First-principles data

According to MACE-MPA-0 (machine-learned potential), diiron arsenide (P4/nmm) has a volume of 13.0 Å³ per atom. When it is measured, the volume is 13.10 Å³/atom (diffraction). According to r²SCAN, MgZnO2 (P4/mmm) (ε_biaxial = -0.75%, strain plane (001)) has a calculated widest gap near the Fermi level of 2.388 eV and a calculated gap between filled and empty levels of 2.388 eV. In the lab, MgZnO2 (alloy, P63mc) shows a band gap of 4.5 eV (film). According to HSE06@PBE, bromine at the chlorine position (BrCl) (site 2 of 2) in CsRbO6Cl2 (R3m) (1 of 6 replaced) has a calculated widest gap near the Fermi level of 6.233 eV and a calculated gap between filled and empty levels of 6.233 eV. At the GGA-PBE level, Fe3Ni2 (0001) (R-3m) (film thickness 8.2 Å) shows a magnetic moment of 2.00 μB per atom. According to GGA-PBE, In2GaAl2PAs4 (Cm) has a calculated band gap of 0.52 eV. At the rev-vdW-DF2 level, zinc-blende ZnS (110) (F-43m) (film thickness 3.8 Å) shows an electron affinity of 3.54 eV. When it is measured, the electron affinity is 3.8 eV ((110) face, photoemission ionisation energy minus band gap). At the GGA-PBE level, a (11-20)-oriented film of Si3C (slab thickness of about 8 Å) shows a density of states within about 0.2 eV of the Fermi level of 0.286 states/eV per atom. According to GGA-PBE, palladium (001) (Fm-3m) (film thickness 11.7 Å) has a work function of 5.10 eV. In the lab, Pd (Fm-3m) shows a work function of 4.98 eV (mean value over faces). At the PET-MAD-S 1.6 (machine-learned potential) level, scandium at the zirconium position (ScZr) (next to 6 Ge and 4 Si) in ZrTiSi2Ge2 (P2) (1 of 4 replaced) shows a substitution energy of 0.46 eV. According to LDA, ZrTaC2 (P4/mmm) (remark: doubtful: it includes the strain energy of another functional's geometry) has a formation energy of -0.79 eV per atom. According to GGA-PBEsol, nickel at the tin position (NiSn) in cubic barium stannate (1 of 7 replaced) has a lattice constant a of 4.099 Å, a mean distance from the doped site to its 6 nearest neighbours of 1.959 Å and a change in volume per atom of -2.579 %. At the GGA-PBEsol level, vanadium at the rhenium position in rhenium trioxide (P6322) (+1.5% (0001) epitaxial strain, dopant fraction 1/6) shows a lattice constant a of 4.920 Å, a lattice constant c of 4.377 Å, a mean distance from the doped site to its 6 nearest neighbours of 1.888 Å and a change in volume per atom of -0.471 %. At the BLYP level, a (10-10)-oriented film of boron nitride (ca. 9 Å thick, outermost boron exchanged for indium) shows an electron affinity of 4.10 eV. At the LDA level, a 2D form of ZrTiSe3Te (Pm) (2 ML) (remark: doubtful) shows a work function of 5.31 eV. At the r2SCAN+D3(BJ) level, alpha-sodium thioantimonate shows a calculated band gap of 2.30 eV. According to GGA-PBEsol, Ga2BAl3N6 (P31m) has an electron effective mass of 0.29 electron masses. According to GGA-PBE, ZrTi2N3 (10-10) (P-3m1) (film thickness 10.6 Å) (remark: doubtful: it includes the strain energy of another functional's geometry) has a surface energy of 2.54 J/m². According to GGA-PBEsol, cubic germanium telluride (100) (film thickness 18.0 Å) (remark: doubtful: the cells may differ in a second way, such as a distortion that only some of them made, so their differences needn't come from the stated change) has a mean distance to the nearest neighbour of 2.790 Å, a distance between the film's outermost nuclei of 14.86 Å and a shortest distance between two atoms of 2.748 Å. According to optB88-vdW, a 2D form of AgPb4O4Cl (P4/n) (1 monolayer) has an ionization energy of 5.52 eV. At the PET-OMAD-S (machine-learned potential) level, ScNbSi2 (Pmc21) (remark: without LO-TO splitting) shows a highest zone-center phonon of 423 cm⁻¹. According to r2SCAN+D3(BJ), a neutral sulfur-on-selenium antisite (SSe) (site 3 of 5) in Hf3SSe5 (P3m1) (36-atom simulation cell, with respect to the elemental phases) has a formation energy of -0.50 eV. According to MACE-MPA-0 (machine-learned potential), Al2AsSb (P3m1) has a shear modulus (Hill average) of 28.73 GPa, a Young's modulus (Hill average) of 74.52 GPa, an elastic constant C11 of 97.29 GPa, an elastic constant C12 of 41.93 GPa, an elastic constant C13 of 38.00 GPa and an elastic constant C33 of 121.1 GPa. According to GGA-PBE, the (10-10) surface of RbC8 (P6/mmm) (12.8 Å film) has a work function of 2.55 eV. At the r²SCAN level, a neutral V-on-Cr antisite (6-fold site) in a sheet of VCr2SeSTe4 (27-atom cell) (remark: not the ground state; doubtful) shows a work function of 4.87 eV.